## K2V4O11 [No. 12], spin-paired calculation
r2SCAN+U results
average volume per atom: 23.0 Å^3/atom

## Sr2CuGe2O7 [No. 15]
r²SCAN results
average volume per atom: 14.1 Å^3/atom

## Rb2PdH4 [No. 136]
GGA-PBE results
average volume per atom: 21.9 Å^3/atom
measured: volume = 20.60 Å³/atom (diffraction)

## Zr2Si [No. 62], spin-paired calculation
r²SCAN results
average volume per atom: 19.8 Å^3/atom
measured: Zr2Si (I4/mcm): volume = 19.39 Å³/atom (diffraction)

## EuRh2Sn [Cmcm]
GGA-PBE results
average volume per atom: 20.3 Å^3/atom

## Ra3Pr4O9 [No. 146]
GGA-PBEsol results
average volume per atom: 19.5 Å^3/atom

## ScInSe2 [No. 166]
r2SCAN+rVV10 results
average volume per atom: 25.0 Å^3/atom

## HgP2N4 [No. 40]
r2SCAN+rVV10 results
average volume per atom: 11.3 Å^3/atom

## Tl2BaF4 [No. 139]
GGA-PBE results
average volume per atom: 24.5 Å^3/atom

## BaPd [No. 63]
r2SCAN+rVV10 results
average volume per atom: 29.8 Å^3/atom

## NaTa2BS2 [No. 164]
r²SCAN results
average volume per atom: 15.9 Å^3/atom

## CrAsTe3 [No. 12]
r2SCAN+rVV10 results
average volume per atom: 27.3 Å^3/atom

## Ni2BeSi2P [No. 160]
r²SCAN results
average volume per atom: 12.2 Å^3/atom

## Cs2PtHg [Fm-3m]
GGA-PBE results
average volume per atom: 39.4 Å^3/atom

## Zr4Rh4Si7 [No. 139]
r²SCAN results
average volume per atom: 15.4 Å^3/atom

## Mn4FeIr3 [No. 123]
r²SCAN results
average volume per atom: 13.5 Å^3/atom

## LaNiI [No. 164]
r2SCAN+rVV10 results
average volume per atom: 29.4 Å^3/atom

## RbAuMo2F6 [No. 225]
r2SCAN+U results
average volume per atom: 15.5 Å^3/atom

## NbCo2Zn [No. 139]
r²SCAN results
average volume per atom: 13.0 Å^3/atom

## double perovskite La2CuRuO6
r²SCAN results
average volume per atom: 12.6 Å^3/atom

## CuMn2O5 [P-1]
r2SCAN+U results
average volume per atom: 10.1 Å^3/atom

## KAgZnF4 [I4mm]
HSE results
average volume per atom: 14.9 Å^3/atom

## Mn2RhO6 [C2/m]
r2SCAN+U results
average volume per atom: 10.1 Å^3/atom

## LiNbS2 [No. 194]
HSE06+D3 results
average volume per atom: 14.6 Å^3/atom
measured: volume = 15.49 Å³/atom (diffraction)

## SrTaAsO6 [No. 188]
r²SCAN results
average volume per atom: 13.6 Å^3/atom

## ThUCu2Ga6 [No. 99]
GGA-PBE results
average volume per atom: 18.5 Å^3/atom

## Rb2AgCrCl6 [No. 164]
r2SCAN+rVV10 results
average volume per atom: 26.6 Å^3/atom

## TaW2Ni [No. 129]
GGA-PBE results
average volume per atom: 15.3 Å^3/atom

## CdSiAs2 [No. 115]
r2SCAN+rVV10 results
average volume per atom: 23.7 Å^3/atom

## MgRh2O6 [No. 136]
r²SCAN results
average volume per atom: 10.4 Å^3/atom

## Cr3WO5N [P1]
r2SCAN+U results
average volume per atom: 10.3 Å^3/atom

## Cu2Fe3F10 [No. 12]
r2SCAN+U results
average volume per atom: 12.0 Å^3/atom